Calculated properties

Experiment gives InN (F-43m) a highest zone-centre phonon of 457 cm⁻¹ (film, Raman scattering).
Task: estimate the r2SCAN result for wurtzite InN (remark: without LO-TO splitting).
Answer: highest Γ-point phonon frequency 571 1/cm

Q: What does PBEsol give for Ga4 Na1 (No. 139) (-3.6% biaxial (001) strain at constant perpendicular cell length) (remark: without LO-TO splitting)?
A: The highest Γ-point phonon frequency is 272 1/cm.

Task: estimate the MACE-MPA-0 (machine-learned potential) result for Ba2 Hf1 O4 (No. 139) (pressure: 4 GPa) (remark: without LO-TO splitting).
Answer: highest Γ-point phonon frequency 537 1/cm

As measured, Li2 O1 (antifluorite, Fm-3m) has a highest zone-centre phonon of 520 cm⁻¹ (powder, Raman spectroscopy).
Task: estimate the PBEsol result for Li2 O1 (No. 224) (remark: without LO-TO splitting).
Answer: highest Γ-point phonon frequency 754 1/cm

Task: estimate the PET-OMat-S (machine-learned potential) result for Co1 Ni1 Si1 Zn1 (No. 216) (pressure: 6 GPa) (remark: without LO-TO splitting).
Answer: highest Γ-point phonon frequency 302 1/cm

Task: estimate the PBEsol result for GaAlP2 (Pmc21) (-1.2% uniaxial strain along [001]) (remark: without LO-TO splitting).
Answer: highest Γ-point phonon frequency 438 1/cm

Task: estimate the SevenNet-0 (machine-learned potential) result for Eu1 Mn4 P4 Sc1 (No. 10) (remark: without LO-TO splitting).
Answer: highest Γ-point phonon frequency 362 1/cm

In experiments on Si0.5Ge0.5 (diamond-type random alloy, Fd-3m), the highest zone-centre phonon is 490 cm⁻¹ (film, 300 K, Raman scattering).
Task: estimate the PET-MAD-S 1.6 (machine-learned potential) result for ordered Si$_{0.5}$Ge$_{0.5}$ (No. 53) (remark: without LO-TO splitting).
Answer: highest Γ-point phonon frequency 486 1/cm

Q: What does MACE-MPA-0 (machine-learned potential) give for Al4 As2 Bi1 Sb1 (No. 160) (remark: without LO-TO splitting)?
A: The highest Γ-point phonon frequency is 339 1/cm.

When N1 Sc1 (Fm-3m) is measured, the highest zone-centre phonon is 340.7 cm⁻¹ (film, spectroscopic ellipsometry).
Q: What does PBE give for N1 Sc1 (No. 216) (constrained to the InN lattice) (remark: without LO-TO splitting)?
A: The highest Γ-point phonon frequency is 410 1/cm.

Q: What does PBEsol give for Ba1 O9 Sr2 Ti3 (No. 164) (remark: without LO-TO splitting)?
A: The highest Γ-point phonon frequency is 795 1/cm.

Task: estimate the PET-OMat-S (machine-learned potential) result for Hg1 S2 Se1 Zn2 (No. 156) (remark: without LO-TO splitting).
Answer: highest Γ-point phonon frequency 306 1/cm

Task: estimate the PBEsol result for ordered W$_{0.5}$Mo$_{0.5}$O$_3$ (No. 25) (remark: without LO-TO splitting).
Answer: highest Γ-point phonon frequency 959 1/cm

Q: What does Stillinger-Weber (force field) give for Hg1 S6 Zn5 (No. 156) (remark: without LO-TO splitting)?
A: The highest Γ-point phonon frequency is 465 1/cm.

Task: estimate the PBE result for hcp Li ([11$\bar{2}$0]–[1$\bar{1}$00] shear strain: +1.8%) (remark: without LO-TO splitting).
Answer: highest Γ-point phonon frequency 320 1/cm

Task: estimate the GFN1-xTB (tight binding) result for Al5 As5 Ga1 P1 (No. 8) (remark: without LO-TO splitting).
Answer: highest Γ-point phonon frequency 400 1/cm

Q: What does PBE+D3(BJ) give for Be1 Cl2 (No. 225) (remark: without LO-TO splitting)?
A: The highest Γ-point phonon frequency is 227 1/cm.

In the lab, unstrained C (diamond, Fd-3m) shows a highest zone-centre phonon of 1332 cm⁻¹ (single crystal, Raman).
Task: estimate the non-SCC DFTB (tight binding) result for C (Fd-3m) (-0.5% biaxial strain in the (111) plane) (remark: without LO-TO splitting).
Answer: highest Γ-point phonon frequency 1394 1/cm

Q: What does PBE+D3 give for ordered Cd$_{0.5}$Hg$_{0.5}$I$_2$ (No. 115) (-0.75% equibiaxial strain in (001)) (remark: without LO-TO splitting)?
A: The highest Γ-point phonon frequency is 166 1/cm.

Q: What does PBEsol give for ordered Sn$_{0.25}$Si$_{0.75}$C (No. 156) (+3% equibiaxial strain in (0001)) (remark: without LO-TO splitting)?
A: The highest Γ-point phonon frequency is 866 1/cm.

Q: What does PBE give for Si4 Ta1 Ti3 (No. 47) (remark: without LO-TO splitting)?
A: The highest Γ-point phonon frequency is 387 1/cm.

Q: What does SevenNet-0 (machine-learned potential) give for Ni1 Si1 Ta1 (No. 216) (remark: without LO-TO splitting)?
A: The highest Γ-point phonon frequency is 264 1/cm.

Q: What does MACE-MPA-0 (machine-learned potential) give for Ir3 W1 (No. 221) (remark: without LO-TO splitting)?
A: The highest Γ-point phonon frequency is 161 1/cm.

Q: What does PBE give for ordered Sn$_{1.5}$Ge$_{1.5}$As$_4$ (No. 146) (uniaxial strain ε = -1% along [0001]) (remark: without LO-TO splitting)?
A: The highest Γ-point phonon frequency is 244 1/cm.

In the lab, AlP (F-43m) shows a zone-centre TO phonon of 54.5 meV (zincblende).
Task: estimate the PBE+D4 result for zinc-blende AlP (F-43m) (remark: without LO-TO splitting).
Answer: highest Γ-point phonon frequency 442 1/cm

Task: estimate the PET-MAD-S 1.6 (machine-learned potential) result for Au2 Cu1 Sn3 (No. 12) (remark: without LO-TO splitting).
Answer: highest Γ-point phonon frequency 203 1/cm

Task: estimate the PBE+D3 result for Bi1 Sb1 Se1 Te2 (No. 160) (pressure: 3 GPa) (remark: without LO-TO splitting).
Answer: highest Γ-point phonon frequency 177 1/cm

Task: estimate the SevenNet-l3i5 (machine-learned potential) result for Cu1 O1 S1 Y1 (No. 187) (remark: without LO-TO splitting).
Answer: highest Γ-point phonon frequency 373 1/cm

Q: What does PBEsol give for CdZnS2 (P3m1) (-3.6% uniaxial strain along [0001], other dimensions held) (remark: without LO-TO splitting)?
A: The highest Γ-point phonon frequency is 346 1/cm.

Q: What does r2SCAN give for Bi1 Ti3 (No. 194) (remark: doubtful: differences from other cells or methods may come from unequal k-meshes, smearings or other settings; without LO-TO splitting)?
A: The highest Γ-point phonon frequency is 254 1/cm.

Task: estimate the SevenNet-l3i5 (machine-learned potential) result for C1 Cr2 Hf1 N2 (No. 139) (remark: not the ground state; without LO-TO splitting).
Answer: highest Γ-point phonon frequency 766 1/cm

Task: estimate the PET-OMat-S (machine-learned potential) result for ordered W$_{0.5}$Mo$_{0.5}$ (No. 65) (uniaxial strain ε = -1.6% along [001]) (remark: without LO-TO splitting).
Answer: highest Γ-point phonon frequency 248 1/cm